{"compound": "LiCaGaAs₂", "space_group": "P3m1, #156", "system": "-2.4% (0001) biaxial strain", "method": "r2SCAN0", "theoretical smallest direct gap [eV]": 1.443}
{"compound": "Cd₃Zn₂S₃Se₂", "space_group": "R3m, #160", "system": "-4.5% strain along [11̄00], no Poisson relaxation", "method": "DFT-LDA", "theoretical smallest direct gap [eV]": 1.117}
{"compound": "SrPbZrHfO₆", "space_group": "I4̄, #82", "system": "in the SrPbZrTiO₆ lattice", "method": "HSE06 hybrid DFT", "theoretical smallest direct gap [eV]": 4.598}
{"compound": "PbSbAsO6", "space_group": "P312", "method": "GW (G₀W₀@PBE)", "theoretical smallest direct gap [eV]": 4.123}
{"compound": "ZrTiO4", "space_group": "R-3m", "system": "at 6 GPa", "method": "DFT (PBEsol)", "theoretical smallest direct gap [eV]": 1.897, "measured": "ZrTiO4 (alloy, Pbcn) at ambient pressure: band gap = 3.65 eV (diffuse reflectance at room temperature)"}
{"compound": "wurtzite ZnTe", "space_group": "P63mc", "method": "PBE0@PBE", "theoretical smallest direct gap [eV]": 2.975, "measured": "ZnTe (P63mc): band gap = 2.3 eV (nanostructure, micro-photoluminescence of single nanowires at room temperature)"}
{"compound": "Li2CoRhO4", "space_group": "C2/m", "system": "-1.5% biaxial strain in the (100) plane", "method": "HSE03", "theoretical smallest direct gap [eV]": 2.874}
{"compound": "InAlSb₂", "space_group": "Pmn2₁, #31", "method": "HSE06 hybrid DFT", "theoretical smallest direct gap [eV]": 1.014}